[PBEsol] sinoite (Si2N2O): enthalpy of formation = -1.77 eV atom⁻¹; vs experiment: formation enthalpy = -888 kJ/mol, or -1.84 eV/atom (powder, 298.15 K, Knudsen-cell mass spectrometry)
[revPBE+D3(BJ)] ordered InTe0.5Se0.25S0.25 [Pm, monoclinic] (remark: doubtful: it includes the strain energy of another functional's geometry): enthalpy of formation = -0.39 eV atom⁻¹
[PBEsol] Pd2TeSeS2 [P21]: enthalpy of formation = -0.28 eV atom⁻¹
[MACE-MPA-0 (machine-learned potential)] ordered Na0.5Li1.5SbNbO6 [R3, rhombohedral]: enthalpy of formation = -2.19 eV atom⁻¹
[LDA] fct PtFe (remark: doubtful: it includes the strain energy of another functional's geometry): enthalpy of formation = -0.13 eV atom⁻¹; vs experiment: formation enthalpy = -45.9 kJ/mol (give or take 0.02)
[PBEsol] ordered Sn0.25Ge0.25Si0.5O2 [P3, trigonal]: enthalpy of formation = -2.18 eV atom⁻¹
[PET-OMAD-S (machine-learned potential)] ordered Ta0.5Nb0.5W [C2/c, monoclinic]: enthalpy of formation = -0.03 eV atom⁻¹
[MACE-MPA-0+D3(BJ) (machine-learned potential)] KNaBiNbO6 [F-43m]: enthalpy of formation = -1.95 eV atom⁻¹
[PBE] BaFe2PAs [I4mm]: enthalpy of formation = -0.68 eV atom⁻¹
[r2SCAN] NbTiO4 [Cm, monoclinic]: enthalpy of formation = -3.00 eV atom⁻¹
[PBEsol] CrMoO6 [Pmc21, orthorhombic]: enthalpy of formation = -1.78 eV atom⁻¹
[PBE] Ta3W2C5 [Immm, orthorhombic]: enthalpy of formation = -0.31 eV atom⁻¹